[HSE06@PBE] monoclinic ordered In0.75Al0.25N (#6): theoretical minimum direct band gap = 1.343 eV
[GGA-PBE] trigonal Pt2TlS3 (platinum thallium sulfide) (#164), +1.5% isotropic strain within the (0001) plane: theoretical minimum direct band gap = 0.942 eV
[GW (G0W0 from PBE)] fluorite calcium fluoride: theoretical minimum direct band gap = 11.02 eV; vs expt.: smallest direct gap 12.1 eV (far-UV reflectance)
[HSE06@PBE] monoclinic MgPbGe2N4 (#8), at 7.5 GPa: theoretical minimum direct band gap = 2.370 eV
[r²SCAN+D3(BJ)] hexagonal bismuth chloride (BiCl3) (#176): theoretical minimum direct band gap = 3.629 eV
[GGA-PBE] orthorhombic GeSi11 (#25): theoretical minimum direct band gap = 0.699 eV
[PBE0] orthorhombic SbGaS2Te (#44), at 1 GPa: theoretical minimum direct band gap = 1.012 eV
[HSE] monoclinic YScGa4N6 (yttrium scandium gallium nitride) (#8), +2.4% isotropic strain within the (001) plane: theoretical minimum direct band gap = 3.353 eV
[GGA-PBE] orthorhombic K5PS4Cl2 (#38), constrained to the Ag5PS4Cl2 lattice: theoretical minimum direct band gap = 2.216 eV
[LDA+U] tetragonal Pb2SnTiO6 (lead tin titanium oxide) (#123): theoretical minimum direct band gap = 2.117 eV
[r²SCAN] ZnPtF6 (R-3), +0.5% uniaxial strain along [11-20] (remark: doubtful: the differences between the cells may be largely numerical noise or rounding): theoretical minimum direct band gap = 2.680 eV
[r²SCANh] CsCl-type RbBr (Pm-3m), +2.25% uniaxial strain along [110], other dimensions held: theoretical minimum direct band gap = 5.645 eV; vs expt.: unstrained RbBr (rocksalt, Fm-3m): band gap 7.4 eV
[PBE0@PBE] rhombohedral BiInGa2O6 (bismuth indium gallium oxide) (#146), +1.2% [1-100]/[0001] shear strain: theoretical minimum direct band gap = 4.300 eV
[HSE] BiSc3Se2Te4, freestanding sheet: theoretical minimum direct band gap = 1.441 eV
[HSE06@PBE] rhombohedral zinc tin nitride (ZnSnN2) (#166): theoretical minimum direct band gap = 1.944 eV
[r²SCAN+rVV10] rhombohedral ScCu3Se3 (scandium copper selenide) (#148), +3% isotropic strain within the (0001) plane: theoretical minimum direct band gap = 1.327 eV
[HSE06@PBE] orthorhombic silicon disulfide (#72), +0.8% isotropic strain within the (001) plane: theoretical minimum direct band gap = 4.137 eV
[GGA-PBE] monoclinic Mg6CdZnO8 (magnesium cadmium zinc oxide) (#12), +2.25% strain along [100], no Poisson relaxation: theoretical minimum direct band gap = 2.410 eV
[PBE0@PBE] monoclinic Ge2SiN4 (#9), -4.5% biaxial (010) strain at constant perpendicular cell length: theoretical minimum direct band gap = 5.403 eV
[HSE06@PBE] BaB2S4 (Cc), -1.2% biaxial strain in the (100) plane: theoretical minimum direct band gap = 3.738 eV
[PBE0@PBE] tetragonal BaCaSn2O6 (barium calcium tin oxide) (#123): theoretical minimum direct band gap = 3.942 eV
[rev-vdW-DF2] orthorhombic BaTeSe (#69), +1% isotropic strain within the (010) plane: theoretical minimum direct band gap = 0.968 eV
[GGA-PBEsol] GeSi2 (P-3m1): theoretical minimum direct band gap = 0.963 eV
[GW (G0W0 from PBE)] trigonal ordered Cd0.5Zn0.5Se (#156), at 6 GPa: theoretical minimum direct band gap = 1.858 eV; vs expt.: Cd0.5Zn0.5Se (alloy, F-43m) at ambient pressure: band gap 2.1 eV (experimental value quoted from Adachi's 2009 compilation)